Computed values

LDA run on WC-type HfS in P-6m2, (11-20)-plane biaxial strain: -1.2% finished: calculated band gap = 0.0 eV
HSE run on Li2Hg2PSb in R3m, lattice parameters set to Li2Cd2PSb values finished: calculated band gap = 0.0 eV
GGA-PBEsol run on SrZn2Cl2F4 in Cm finished: calculated band gap = 4.3 eV
HISS+SOC run on orthorhombic perovskite YInO3, under 1.5 GPa finished: calculated band gap = 5.4 eV [lab value: YInO3 (P63cm) at ambient pressure: band gap = 3.8 eV (powder, diffuse reflectance edge)]